r²SCAN predicts that a cobalt atom occupying a manganese lattice site (CoMn) in L21 MnRu2Sb (site fraction 1/8) has a lattice constant a of 6.196 Å, a mean distance from the doped site to its 8 nearest neighbours of 2.671 Å and a change in volume per atom of -0.456 %.

PBEsol gives C substituting for N in Mn7PdN2 [P4/mmm] (1 in 8) (remark: doubtful) a lattice constant a of 3.702 Å, a lattice constant c of 7.679 Å, a mean distance from the doped site to its 6 nearest neighbours of 1.891 Å and a change in volume per atom of 0.309 %.

PBEsol predicts that Hf5Fe4Pd [P4/mmm] has a lattice constant a of 3.078 Å, a lattice constant c of 16.28 Å, a density of 13.16 g/cm³, a mean distance to the nearest neighbour of 2.699 Å and a shortest distance between two atoms of 2.678 Å.

r²SCAN+rVV10 gives an iodine atom occupying a sulfur lattice site (IS) (site 1 of 2) in ordered GeS0.25Se0.75 [#6] (site fraction 1/4) a lattice constant a of 9.106 Å, a lattice constant b of 3.770 Å, a lattice constant c of 11.88 Å, a mean distance from the doped site to its 3 nearest neighbours of 2.994 Å and a change in volume per atom of 1.844 %.

r²SCAN predicts that an indium atom occupying a lead lattice site (InPb) in H6IrNaPb [#216] (site fraction 1/4) has a lattice constant a of 7.362 Å, a mean distance from the doped site to its 12 nearest neighbours of 2.566 Å and a change in volume per atom of -2.759 %.

r²SCAN predicts that a cobalt atom occupying a silicon lattice site (CoSi) (site 3 of 5) in ordered Si0.5Ge0.5 [#25] (site fraction 1/16) has a lattice constant a of 3.931 Å, a lattice constant b of 15.59 Å, a lattice constant c of 5.517 Å, a mean distance from the doped site to its 4 nearest neighbours of 2.251 Å and a change in volume per atom of -1.088 %.

r²SCAN predicts that CuF5PdRb [#74] has a lattice constant a of 6.195 Å, a lattice constant b of 7.293 Å and a lattice constant c of 10.93 Å.

r²SCAN+D3(BJ) gives Nb3S4 [#164] a lattice constant a of 3.286 Å and a lattice constant c of 12.67 Å.

r²SCAN gives ordered Sn0.4Ge0.6Se0.2Te0.8 [#160] a lattice constant a of 4.252 Å, a lattice constant c of 55.53 Å, a density of 5.987 g/cm³, a mean distance to the nearest neighbour of 2.868 Å and a shortest distance between two atoms of 2.830 Å.

r²SCAN predicts that K5AuO2Te [P4/mmm] has a lattice constant a of 5.381 Å and a lattice constant c of 9.231 Å.

r²SCAN gives a mercury atom occupying a cadmium lattice site (HgCd) in CdMgS3Zn [#5] (site fraction 1/5) a lattice constant a of 5.621 Å, a lattice constant b of 17.04 Å, a lattice constant c of 3.974 Å, a mean distance from the doped site to its 4 nearest neighbours of 2.556 Å and a change in volume per atom of 0.173 %.

r²SCAN predicts that GeHf3Ru4 [#47] has a lattice constant a of 3.221 Å, a lattice constant b of 4.463 Å and a lattice constant c of 8.917 Å.

PBEsol gives Ti2MnPt2PdAl2 [P-4m2] a lattice constant a of 4.094 Å and a lattice constant c of 6.732 Å.

r²SCAN predicts that Ba2H6Mg [#164] has a lattice constant a of 5.685 Å, a lattice constant c of 4.513 Å, a density of 4.009 g/cm³, a mean distance to the nearest neighbour of 2.137 Å and a mean distance from Ba to its 12 nearest neighbours of 2.808 Å. When it is measured, a = 5.726, c = 4.515 Å (powder, diffraction).

r²SCAN gives Ca5Pt2 [P-1] a lattice constant a of 6.668 Å, a lattice constant b of 7.616 Å and a lattice constant c of 8.731 Å.

r²SCAN predicts that ordered PbSe0.25Te0.75 [#12] has a lattice constant a of 7.894 Å, a lattice constant b of 4.558 Å and a lattice constant c of 29.86 Å.

r²SCAN predicts that a cobalt atom occupying a platinum lattice site (CoPt) in Fr2H2Pt [#139] (site fraction 1/5) has a lattice constant a of 4.516 Å, a lattice constant c of 13.64 Å, a mean distance from the doped site to its 2 nearest neighbours of 1.601 Å and a change in volume per atom of 0.036 %.

r²SCAN predicts that a tungsten atom occupying a titanium lattice site (WTi) in NbSiTi [#157] (site fraction 1/9) has a lattice constant a of 6.812 Å, a lattice constant c of 3.537 Å, a mean distance from the doped site to its 12 nearest neighbours of 2.827 Å and a change in volume per atom of -0.290 %.

r²SCAN gives a carbon atom occupying a nitrogen lattice site (CN) (site 1 of 2) in GeN3Ti4 [#194] (x_C = 16.7%) a lattice constant a of 3.012 Å, a lattice constant c of 22.75 Å, a mean distance from the doped site to its 6 nearest neighbours of 2.137 Å and a change in volume per atom of 0.660 %.

r²SCAN gives a silver atom occupying a gold lattice site (AgAu) in L10 AuCu (x_Ag = 25%) a lattice constant a of 2.836 Å, a lattice constant c of 3.604 Å, a mean distance from the doped site to its 12 nearest neighbours of 2.743 Å and a change in volume per atom of -0.265 %.

r²SCAN+D3(BJ) gives a selenium atom occupying a sulfur lattice site (SeS) (site 1 of 2) in S2Te4Zr3 [#156] (x_Se = 12.5%) a lattice constant a of 3.879 Å, a lattice constant c of 19.52 Å, a mean distance from the doped site to its 3 nearest neighbours of 2.688 Å and a change in volume per atom of 0.518 %.

r²SCAN predicts that Ti2S3 [R-3] has a lattice constant a of 5.948 Å and a lattice constant c of 17.32 Å.

r²SCAN predicts that an indium atom occupying a tin lattice site (InSn) in CoFe2Sn [#216] (site fraction 1/8) has a lattice constant a of 5.978 Å, a mean distance from the doped site to its 8 nearest neighbours of 2.596 Å and a change in volume per atom of 0.274 %.

r²SCAN gives LaYPt2 [Amm2] a lattice constant a of 4.532 Å, a lattice constant b of 3.867 Å and a lattice constant c of 10.81 Å.

r²SCAN predicts that Fe3Ni7 [#12] has a lattice constant a of 12.76 Å, a lattice constant b of 3.534 Å, a lattice constant c of 4.964 Å, a density of 8.781 g/cm³, a mean distance to the nearest neighbour of 2.463 Å and a β of the conventional cell of 102.1 °.

r²SCAN predicts that a nickel atom occupying a silver lattice site (NiAg) in AgCdCuGeSe4 [#82] (site fraction 1/4) has a lattice constant a of 5.881 Å, a lattice constant c of 11.21 Å, a mean distance from the doped site to its 4 nearest neighbours of 2.410 Å and a change in volume per atom of -1.789 %.

r²SCAN+D3(BJ) gives Pt3Se8Sn [#12] a lattice constant a of 23.15 Å, a lattice constant b of 3.746 Å and a lattice constant c of 6.482 Å.

r²SCAN predicts that a vanadium atom occupying a titanium lattice site in Sb3Ti2Zr3 [#193] (site fraction 1/8) has a lattice constant a of 8.275 Å, a lattice constant c of 5.571 Å, a mean distance from the doped site to its 8 nearest neighbours of 2.845 Å and a change in volume per atom of -0.547 %.

r²SCAN predicts that a carbon atom occupying a boron lattice site (CB) in B2W3 [#127] (site fraction 1/12) has a lattice constant a of 6.040 Å, a lattice constant c of 3.140 Å, a mean distance from the doped site to its nearest neighbour of 2.309 Å and a change in volume per atom of -0.181 %.

r²SCAN predicts that Ta2Nb6AsP7 [Amm2] has a lattice constant a of 3.355 Å, a lattice constant b of 6.683 Å and a lattice constant c of 23.00 Å.

r²SCAN predicts that a cobalt atom occupying an iron lattice site (CoFe) in FeHf2Ir [#225] (site fraction 1/8) has a lattice constant a of 6.431 Å, a mean distance from the doped site to its 8 nearest neighbours of 2.796 Å and a change in volume per atom of 0.067 %.

r²SCAN gives a zinc atom occupying a chromium lattice site (Zn_Cr) (site 1 of 2) in Cr2O6ScV [#146] (site fraction 1/8) a lattice constant a of 5.080 Å, a lattice constant c of 13.75 Å, a mean distance from the doped site to its 6 nearest neighbours of 2.105 Å and a change in volume per atom of 0.388 %.